formula  symmetry  case  functional  result  measured
TiRuNiAl  P4mm  -  PBEsol  density of states within about 0.2 eV of the Fermi level 0.374 states/eV per atom; mean Fermi velocity 3.671 10⁵ m/s; shear modulus (Hill average) 96.90 GPa; Young's modulus (Hill average) 250.1 GPa; elastic constant C11 319.8 GPa; elastic constant C12 153.8 GPa  -
MgTe  P4_2/mnm, No. 136  under 2 GPa pressure  PBEsol  volume 32.8 Å³/atom  MgTe (P63mc) at ambient pressure: volume 32.42 Å³/atom (diffraction)